Simulation summary

| Compound | Symmetry | System | Method | Remark | Top optical phonon [cm-1] | expt. |
|---|---|---|---|---|---|---|
| CS₂ | Pnma, no. 62 | P = 2 GPa | LDA | without LO-TO splitting | 1543 | CS2 (Cmce) at ambient pressure: highest zone-centre phonon = 1530 cm⁻¹ (ATR infrared) |
| Pt₂PdNi₃ | P2/m, no. 10 | - | MACE-MPA-0 (machine-learned potential) | without LO-TO splitting | 236 | - |
| MgBi₂O₆ | P3̄1m, no. 162 | - | MACE-MPA-0 (machine-learned potential) | without LO-TO splitting | 533 | - |
| NbMo₆Cr | Cmmm, no. 65 | - | PBEsol | without LO-TO splitting | 282 | - |
| Ti2GaN | R-3m | - | PBEsol | without LO-TO splitting | 615 | - |
| C₄H₇I₂NS₂ | Cc, no. 9 | ε_[010] = +1.6%, uniaxial | r²SCAN | without LO-TO splitting | 3156 | - |
| MnHfSb₂ | P3̄m1, no. 164 | - | PET-OMat-S (machine-learned potential) | without LO-TO splitting | 207 | - |
| NiIn2SnO6 | R3 | - | SevenNet-l3i5 (machine-learned potential) | without LO-TO splitting | 576 | - |